DFT results

vdW-DF3-opt1 gives Bi2TiHf3As2 (space group P-3m1) (P-3m1-ordered, unlike-pair fraction 0%) a density of states within about 0.4 eV of the Fermi level of 0.379 states/eV per atom.
EAM (force field) gives Co4CuNi2Pt (space group P4mm) a volume of 11.6 Å³ per atom.
r2SCAN+D3(BJ) predicts that C2HgN2S2 (space group C2/m) has an electron effective mass of 0.92 electron masses.
DFT (PBEsol) predicts that CrCoF6 (space group R-3) has a magnetic moment of 0.12 μB per atom.
DFT (r2SCAN) gives SnCd2Cu4SiS2Se6 (space group Cm) (ε_[001] = +1%, uniaxial) a volume of 22.7 Å³ per atom.
PET-MAD-S 1.6 (machine-learned potential) predicts that Zr6AgAu (space group Pm-3) has a longitudinal speed of sound in a polycrystal of 4.260 km/s, a transverse speed of sound in a polycrystal of 2.139 km/s and an elastic Debye temperature of 258.4 K.
Experiment gives Si3N4 (P63/m) a volume of 10.40 Å³/atom (295 K, diffraction). r2SCAN+rVV10 gives beta-Si3N4 a volume of 10.4 Å³ per atom.
hybrid DFT (HSE06) predicts that KCsSe (space group P4/nmm) (constrained to the CsTlSe lattice) has an onset of strong absorption (10 per μm) of 3.960 eV, a reflectance at 589 nm of 10.74 %, a refractive index at 589 nm of 1.975, an extinction coefficient at 589 nm of 0.000, a refractive index at 193 nm of 1.373 and an extinction coefficient at 193 nm of 1.225.
Experiment gives Ca2SiO4 (Pnma) a formation enthalpy of -539 kcal/mol (γ, single crystal, 298 K). mBEEF gives calcio-olivine (Ca2SiO4) (remark: doubtful: it includes the strain energy of another functional's geometry) a formation energy of -3.37 eV per atom.
MACE-MPA-0 (machine-learned potential) gives CuCoRuTi (space group Pmmm) (remark: doubtful: it relaxed to a cell whose proportions differ from the given one's by over 8%) a volume of 13.0 Å³ per atom.
DFT (r2SCAN) gives LaLuAsBi (space group R3m) (+3% biaxial strain parallel to (0001), zero out-of-plane strain) a mean distance to the nearest neighbour of 3.080 Å, a shortest distance from Bi to its first shell of neighbours of 3.149 Å and a longest distance from Bi to its first shell of neighbours of 3.330 Å.
DFT (r2SCAN) predicts that Mg2Ge2Sb3P (space group C2) has a volume of 28.8 Å³ per atom.
hybrid DFT (HSE06) predicts that AgNi4Ca2Sb3 (space group P-4m2) (constrained to the Ca2Pd4AgSb3 lattice) has a calculated band gap of 0.00 eV.
DFT-LDA gives Ta6PdGa (space group Pm-3) a density of states within about 0.2 eV of the Fermi level of 1.463 states/eV per atom.
RPA@r2SCAN gives ZrSn (space group Cmcm) a formation energy of -0.53 eV per atom.
SOGGA gives Ga5N2PBi2 (space group R3m) a density of states within about 0.2 eV of the Fermi level of 0.267 states/eV per atom.